First-principles data

At the PET-OMAD-S (machine-learned potential) level, MgBePH [P3m1, #156] (remark: without LO-TO splitting) shows a top optical phonon of 1507 cm-1.

According to DFT (PBEsol), MgSc2GeO6 [P-3m1] (-0.8% biaxial strain in the (0001) plane) (remark: without LO-TO splitting) has a top optical phonon of 777 cm-1.

According to DFT (PBEsol), GePb2 [P3m1] (remark: without LO-TO splitting) has a top optical phonon of 188 cm-1.

According to DFT (r2SCAN), Cd7S2Se3Te2 [R3m, #160] (remark: without LO-TO splitting) has a top optical phonon of 283 cm-1.

According to r²SCAN+D3(BJ)-ATM, MgCdZn2Te4 [R3m, #160] (remark: without LO-TO splitting) has a top optical phonon of 282 cm-1.

At the MACE-MPA-0 (machine-learned potential) level, Sr2PdPtAs2 [Pc, #7] (remark: without LO-TO splitting) shows a top optical phonon of 186 cm-1.

According to hybrid DFT (HSE06), iron disilicide (FeSi2) [P4_2/mnm, #136] (on the lattice of FeGe2) (remark: without LO-TO splitting) has a top optical phonon of 437 cm-1.

According to PBEsol+D3(BJ)-ATM+SOC, barium silicide (BaSi2) [P4_332, #212] (-2.4% biaxial strain in the (001) plane) (remark: without LO-TO splitting) has a top optical phonon of 414 cm-1. As measured, BaSi2 (orthorhombic, Pnma) has a highest zone-centre phonon of 486 cm⁻¹ (film, Raman microscopy).

At the rVV10 level, PbAs2Te4 [R-3m, #166] (remark: without LO-TO splitting) shows a top optical phonon of 173 cm-1.

According to PET-MAD-S 1.6 (machine-learned potential), molybdic anhydride (MoO3) [Cc, #9] (remark: without LO-TO splitting) has a top optical phonon of 979 cm-1. In the lab, MoO3 (α, orthorhombic, Pnma) shows a highest zone-centre phonon of 995 cm⁻¹ (powder, Raman-active modes only, Raman scattering).

According to DFT (r2SCAN), Ti4Pt4Pb3Si [Pmm2, #25] (remark: without LO-TO splitting) has a top optical phonon of 326 cm-1.

According to PET-OMAD-S (machine-learned potential), GaAl4As2N3 [C2] (remark: without LO-TO splitting) has a top optical phonon of 630 cm-1.

According to Hartree-Fock+SOC, GaGeP [P3m1, #156] (+1.5% shear strain between [0001] and [11-20]) (remark: without LO-TO splitting) has a top optical phonon of 415 cm-1.

According to DFT (r2SCAN), Cu2HgSnSe2Te2 [Fmm2, #42] (+0.5% uniaxial strain along [010]) (remark: without LO-TO splitting) has a top optical phonon of 207 cm-1.

At the DFT (PBEsol) level, LaNi2Ga2 [I4/mmm, #139] (on the lattice of LaAg2Ga2) (remark: without LO-TO splitting) shows a top optical phonon of 206 cm-1.

At the DFT (r2SCAN) level, HfZrN2O [I4mm, #107] (at 12 GPa) (remark: without LO-TO splitting) shows a top optical phonon of 868 cm-1.

According to DFT (r2SCAN), ZrAgAl [P-6m2] (-1.5% uniaxial strain along [0001]) (remark: without LO-TO splitting) has a top optical phonon of 307 cm-1.

At the DFT (PBEsol) level, FrCs2I3Cl6 [C2/m, #12] (remark: without LO-TO splitting) shows a top optical phonon of 265 cm-1.

According to r²SCAN+D3(BJ)-ATM, ZrGe2O6 [P-31m, #162] (+6.75% shear strain between [11-20] and [0001]) (remark: without LO-TO splitting) has a top optical phonon of 809 cm-1.

At the DFT (PBEsol) level, Sc2AlN3 [P-3m1, #164] (remark: without LO-TO splitting) shows a top optical phonon of 698 cm-1.

At the hybrid DFT (HSE06) level, Zr2AuP [Amm2, #38] (remark: without LO-TO splitting) shows a top optical phonon of 310 cm-1.

At the DFT (PBEsol) level, Mg3RuNi2In3 [P-62m] (remark: without LO-TO splitting) shows a top optical phonon of 297 cm-1.

At the EAM (force field) level, AgTi4 [I4/mmm, #139] (+3% shear strain between [100] and [001]) (remark: without LO-TO splitting) shows a top optical phonon of 273 cm-1.

At the optB88-vdW level, Ga3BSb4 [P-4m2] (remark: without LO-TO splitting) shows a top optical phonon of 461 cm-1.

At the DFT (PBEsol) level, Ca2AlGaSb2O10 [C2, #5] (remark: without LO-TO splitting) shows a top optical phonon of 826 cm-1.

According to HSE06+D3, elemental sulfur (S) [P3_221, #154] (+0.75% uniaxial strain along [0001]) (remark: without LO-TO splitting) has a top optical phonon of 522 cm-1. When unstrained S (orthorhombic S8, Fddd) is measured, the highest zone-centre phonon is 470 cm⁻¹ (powder, Raman).

According to DFT (PBEsol), rhombohedral lanthanum gallium oxide [R-3c, #167] (remark: without LO-TO splitting) has a top optical phonon of 700 cm-1.

At the DFT (r2SCAN) level, CaGa2O4 [Fd-3m] (remark: without LO-TO splitting) shows a top optical phonon of 712 cm-1.

At the DFT (r2SCAN) level, SrSiO3 [R-3] (remark: without LO-TO splitting) shows a top optical phonon of 795 cm-1.

According to r²SCAN+rVV10, TlNbOBr4 [C2, #5] (at 1 GPa) (remark: without LO-TO splitting) has a top optical phonon of 679 cm-1.

At the rVV10 level, aurous iodide (AuI) [C2/m, #12] (remark: without LO-TO splitting) shows a top optical phonon of 165 cm-1.

At the DFT (r2SCAN) level, dimagnesium silicate (Mg2SiO4) [Fddd, #70] (remark: without LO-TO splitting) shows a top optical phonon of 988 cm-1. In the lab, Mg2SiO4 (Fd-3m) shows a highest zone-centre phonon of 834 cm⁻¹ (Raman).